r2SCAN+U gives RuFeLaO₆ (P2₁/m) a largest atomic moment of 3.81 μB, a magnetisation of 0.00 T, a size of the spin polarisation at Fermi level of 0.0 % and a lead of parallel spins over the best other order of -6.5 meV per magnetic atom.
r2SCAN gives Mg₂SrN₂ (P3̄m1) a formation energy of -0.87 eV per atom.
PBE predicts that VRbF₆ (R3̄m) has a formation energy of -2.88 eV per atom.
r2SCAN+U predicts that HfNiCl₆ (R3̄) has a largest atomic moment of 1.70 μB, a magnetisation of 0.00 T and a lead of parallel spins over the best other order of -2 meV per magnetic atom.
HSEsol predicts that rock-salt SnTe has a computed band gap of 0.07 eV. As measured, SnTe (Fm-3m) has a band gap of 0.3 eV (0 K).
HSE06 gives InCa₃TeI₅ (R3m) a computed least direct gap of 2.98 eV.
HSE06 gives LiSrSb (F-43m) a computed band gap of 2.28 eV.
PBEsol with the coupling to phonons gives Fe₄ThYGe₄ (P4/mmm) a Sommerfeld coefficient γ of 22.65 mJ/(mol K²).
r2SCAN predicts that BaInO2Cl (P63/mmc) has a formation energy of -2.01 eV per atom.
PBE predicts that Zn₂BaP₂ (I4/mmm) has a magnetic moment of 0.00 μB per atom.
DD-r2SCANH with spin-orbit coupling predicts that Ge₃SeS₅ (Cc) has an excess of the least direct gap over the band gap by DD-r2SCANH of 0.00 eV.
r2SCAN+U gives MgB₂O₄ (I4̄) a volume of 8.3 Å³ per atom.
r2SCAN+rVV10 gives BiAc₂Sb (R3̄m) a volume of 39.6 Å³ per atom.
r2SCAN predicts that BaSiH₂ (Pnma) has a formation energy of -0.42 eV per atom.
r2SCAN gives hexagonal perovskite NiBaO₃ a magnetic moment of 0.00 μB per atom.
r2SCAN gives kagome FeGe a volume of 14.7 Å³ per atom. In the lab, FeGe (P213) shows a volume of 12.89 Å³/atom (diffraction).